a symmetry test for piezoelectricity run on BaTaNbO6 [P-1] finished: unsigned longitudinal piezoelectric modulus d in the c direction = 0.0 pC/N, highest piezoelectric coupling k² for thickness-longitudinal vibration = 0.0 %, piezoelectric charge coefficient d_33 along the direction of its maximum = 0.0 pC/N, maximum longitudinal piezoelectric stress coefficient = 0.00 C m⁻², maximum e31,f = 0.00 C m⁻², maximum longitudinal piezoelectric voltage coefficient = 0 mV m/N
r2SCAN with independent particles and HSE06's gap, at long wavelengths run on potassium isocyanate [Ima2, orthorhombic], gap: HSE06, wavelength: 589, thickness: 500 finished: n(0) (IPA) = 1.58, long-wavelength birefringence in the independent-particle approximation = 0.198
PBEsol run on La3GaO [Pm-3m] finished: total magnetic moment per atom = 0.00 μB/atom
RPBE run on rhodium monotelluride [P63/mmc, hexagonal], compare: structure finished: volume calculated with the RPBE functional = 20.77 Å3/atom, formation energy computed using the RPBE functional = -0.260 eV atom⁻¹; vs measured: volume 19.51 Å³/atom (diffraction)
r2SCAN run on Y4PbGe3O14 [R-3m, rhombohedral] finished: density = 6.46 g/cm^3, energy relative to competing phases = 10 meV/atom, energy of cohesion = 5.92 eV atom⁻¹
r2SCAN run on beta-AlGaO3 finished: calculated Kane energy E_P of the lowest direct interband transition = 2.69 eV
r2SCAN+D4 run on metaboric acid [Cc, monoclinic] finished: ΔH_f = -1.97 eV atom⁻¹; vs measured: HBO2 (phase not stated): formation enthalpy -794.25 kJ/mol (298.15 K)
r2SCAN run on In6HgCa [Fm-3m, cubic] finished: density = 7.46 g/cm^3, energy of cohesion = 2.30 eV atom⁻¹, density of states at the Fermi level = 0.42 per eV per atom
r2SCAN run on ZnNiCaGe2 [I-4m2, tetragonal] finished: ΔH_f = -0.46 eV atom⁻¹
r2SCAN+rVV10 run on ZnCd3Te4 [Pmn21, orthorhombic] finished: ΔH_f = -0.52 eV atom⁻¹
PBEsol, Reuss's bound at 300 K run on AlLaCaO4 [I4mm, tetragonal] finished: PBEsol Reuss bulk modulus K_R at 300 K = 158 GPa
isotropic Eliashberg theory in r2SCAN run on CuBe [Pm-3m] finished: superconducting critical temperature T_c (isotropic Migdal–Eliashberg, r2SCAN) = 0.0 K